AuKO$_{2}$ (space group C2/m) was studied in mBJ, where its calculated electronic band gap equals 2.59 eV.
Within HSE06, WCu2Ni (space group I4/mmm) (remark: without LO-TO splitting) is found to have a top zone-centre optical mode of 267 cm-1.
PtGeSi (space group P4/nmm) was studied in PBEsol, where its lowest optical phonon frequency at Γ (imaginary shown as negative) equals 84.15 cm-1, its phonon resistivity ρ$_{ph}$ perpendicular to c at T = 300 K equals 21.01 micro-ohm cm, its phonon-limited electrical resistivity ρ$_{c}$ at 300 K equals 19.65 micro-ohm cm, its total EPC strength λ equals 0.586 and its electron mean free path at 300 K equals 6.950 nm.
CaGeP$_{2}$O$_{8}$ (space group C2/m) was studied in HSE06, where its calculated direct band gap equals 6.366 eV.
Within LDA, PtZrSe$_{2}$Te$_{2}$ (space group P3m1) is found to have a D(E) averaged from about 0.2 eV below to about 0.2 eV above E$_{F}$ of 0.251 states/eV per atom.
InSrNaF$_{6}$ (space group P312) (same cell size and shape as NaSrGaF$_{6}$) was studied in PET-MAD-S 1.6 (machine-learned potential), where its lowest optical phonon frequency at Γ (imaginary shown as negative) equals -32.01 cm-1.
AlTlLi$_{2}$Se$_{4}$ (space group I$\bar{4}$) (biaxial ε$_{∥}$ = -2%, (001) plane) was studied in r2SCAN, where its lowest optical phonon frequency at Γ (imaginary shown as negative) equals 58.19 cm-1, its average high-frequency dielectric constant equals 5.955 and its n$_{avg}$ (long-wavelength limit, mean over directions) equals 2.440.
Mg2SnZnO4 (space group Pmm2) was studied in HSE06, where its calculated electronic band gap equals 1.73 eV.
ZnCd3SSe2Te (space group Amm2) was studied in Stillinger-Weber (force field), where its bulk modulus equals 58 GPa.
Within r2SCAN+SOC, NiAs-type SnIr is found to have a D(E) averaged from about 0.4 eV below to about 0.4 eV above E$_{F}$ of 0.490 states/eV per atom.
LuY2N3 (space group Imm2) was studied in SevenNet-0+D3(BJ) (machine-learned potential), where its mean atomic volume equals 17.8 Å³ per atom.
SnGe3S2Se6 (space group Pm) was studied in r2SCAN+D3(BJ), where its alloy formation enthalpy from the Pmn21 parent compounds Sn$_{2}$SSe$_{3}$ and Ge$_{2}$SSe$_{3}$ equals 21.01 meV/atom.
ramsdellite TiO2 (space group Pnma) (at 5 GPa) was studied in PBEsol (remark: without LO-TO splitting), where its top zone-centre optical mode equals 875 cm-1. Experimentally, TiO2 (rutile, P42/mnm) at ambient pressure has a highest zone-centre phonon of 826 cm⁻¹ (single crystal, B2g mode).
Within PET-MAD-S 1.6 (machine-learned potential), Sn$_{2}$Nb (space group I4/mcm) is found to have a mean atomic volume of 22.5 Å³ per atom. When Sn2Nb (Fddd) is measured, the volume is 22.12 Å³/atom (diffraction).
Within MACE-MPA-0 (machine-learned potential), Sn$_{5}$Ge$_{2}$Pb$_{3}$ (space group Imm2) is found to have a formation enthalpy of 0.14 eV/atom.
antiperovskite Ca3SnO (space group Pm-3m) (+0.75% biaxial strain in the (111) plane) was studied in optB88-vdW, where its lowest optical phonon frequency at Γ (imaginary shown as negative) equals 107.5 cm-1.